zinc-blende mercury(II) sulfide
functional: Stillinger-Weber (force field)
cell volume per atom: 25.1 Å³ per atom
experiment: volume 25.05 Å³/atom (diffraction)

MgCo6Si2Ge4 in No. 187
functional: DFT-PBEsol
cell volume per atom: 12.3 Å³ per atom